Calculations on AuCu3Pd (001) (C2/c) (d_slab = 8.7 Å) with WC yield a work function φ of 5.0 eV.

With DFT (PBEsol), we obtain for NiPt2Ta (100) (Pmmn) (d_slab = 6.6 Å) a work function φ of 5.1 eV.

With WC, we obtain for the (101) surface of Zr2Sn (I4/mmm) (13.8 Å film) a work function φ of 2.8 eV.

With r²SCAN+SOC, we obtain for Ga2PdRu (110) (Fm-3m) (d_slab = 4.3 Å) a work function φ of 4.7 eV.

Calculations on RuTa (100) (Cmmm) (d_slab = 12.2 Å) with DFT (r2SCAN) yield a work function φ of 3.9 eV.

With DFT (PBEsol), we obtain for Ca9In4 (101) (I4/m) (d_slab = 4.9 Å) a work function φ of 2.7 eV.

Calculations on the (010) surface of AgCu2AuSn2 (Cmcm) (12.6 Å film) with r²SCAN+SOC (remark: doubtful) yield a work function φ of 4.4 eV.

Calculations on AlY2Zn (110) (Fm-3m) (d_slab = 7.5 Å) with HISS yield a work function φ of 3.8 eV.

Calculations on Ca3Si4Zn2 (110) (C2/m) (d_slab = 7.7 Å) with DFT (PBEsol) yield a work function φ of 3.6 eV.

In experiments on Rh (fcc, Fm-3m), the work function is 4.75 eV (polycrystal). With hybrid DFT (HSE06), we obtain for Rh (0001) (R-3m) (d_slab = 4.4 Å) a work function φ of 5.2 eV.

With hybrid DFT (HSE06), we obtain for a (001)-oriented film of Pd2Te (film thickness ~12 Å) a work function φ of 4.4 eV.

Calculations on Al4PtSi (10-10) (R-3m) (d_slab = 7.3 Å) with optB88-vdW yield a work function φ of 4.6 eV.

Calculations on a (101)-oriented film of Co2Ni4Zr (roughly 11 angstroms thick, using the ordered phase's crystallographic axes, outermost nickel atoms replaced by palladium) with hybrid DFT (HSE06) (remark: doubtful) yield a work function φ of 4.5 eV.

With DFT (r2SCAN), we obtain for a (010)-oriented film of Co6TaTi5 (thickness ≈ 12 Å, indexed as {110} in the underlying cubic cell, Pt substituted for the outermost Co) (remark: doubtful) a work function φ of 4.4 eV.

Calculations on the (101) surface of MoCo3Al2 (P4/mmm) (7.9 Å film) with v2-sregTM yield a work function φ of 4.2 eV.

With N12, we obtain for Rh5Sn (010) (Cmmm) (d_slab = 17.4 Å) a work function φ of 4.6 eV.

With DFT (r2SCAN), we obtain for AlLa2Si (010) (Amm2) (d_slab = 6.7 Å) a work function φ of 3.2 eV.

Calculations on a (110)-oriented film of AlCo2NiPt2 (about 8 Å thick, with titanium in place of the outermost aluminum) with DFT (r2SCAN) (remark: doubtful) yield a work function φ of 4.6 eV.

With hybrid DFT (HSE06), we obtain for a (10-10)-oriented film of Ba2S3Y (roughly 14 angstroms thick, using the ordered phase's crystallographic axes, outermost barium atoms replaced by strontium) a work function φ of 3.1 eV.

Calculations on a (001)-oriented film of CoFeNi (roughly 11 angstroms thick, using the ordered phase's crystallographic axes, outermost iron atoms replaced by aluminum) with hybrid DFT (HSE06) yield a work function φ of 4.0 eV.

With mBEEF, we obtain for NbSiTi (10-10) (P-62m) (d_slab = 5.9 Å) a work function φ of 3.9 eV.

Calculations on AgLa3Pd2 (11-20) (R-3c) (d_slab = 3.8 Å) with DFT (r2SCAN) (remark: doubtful: the cell's symmetry or starting geometry may have kept it from a lower structure) yield a work function φ of 2.6 eV.

Calculations on a (001) film of VMo (about 12 Å thick ({100} on the underlying cubic axes)) with DFT-LDA yield a work function φ of 4.3 eV.

With DFT (PBEsol), we obtain for Ca4Pt3 (10-11) (R-3m) (d_slab = 12.4 Å) a work function φ of 2.6 eV.

With PBEsol+SOC, we obtain for Fe2Ni2PdPt2 (100) (C2/m) (d_slab = 8.1 Å) a work function φ of 4.6 eV.

Measurements on Te2Ti (1T-CdI2 type, P-3m1) find a work function of 5.5 eV ((001) face, very-low-energy electron diffraction). With TM, we obtain for a freestanding sheet of Te2Ti (P6_3mc) (1-layer slab) a work function φ of 4.8 eV.

With DFT (PBEsol), we obtain for AlNbTi (10-10) (P6_3/mmc) (d_slab = 7.9 Å) a work function φ of 4.0 eV.

Calculations on Rh2Sn4Zn (10-11) (R-3m) (d_slab = 3.7 Å) with r²SCAN+D3(BJ)-ATM yield a work function φ of 4.3 eV.

With hybrid DFT (HSE06), we obtain for a (100)-oriented film of Ga2HfY2 (roughly 14 angstroms thick, using the ordered phase's crystallographic axes, outermost gallium atoms replaced by lead) a work function φ of 3.5 eV.

With DFT (r2SCAN), we obtain for the (100) surface of Ba2Y2Bi2S (I4/mmm) (7.7 Å film) a work function φ of 2.7 eV.

Calculations on the (100) surface of InAlAsSb (Pmmn) (22.5 Å film) with DFT (PBEsol) yield a work function φ of 4.2 eV.

Calculations on Ag2GaSiSr (100) (I4mm) (d_slab = 4.4 Å) with DFT (PBEsol) yield a work function φ of 3.6 eV.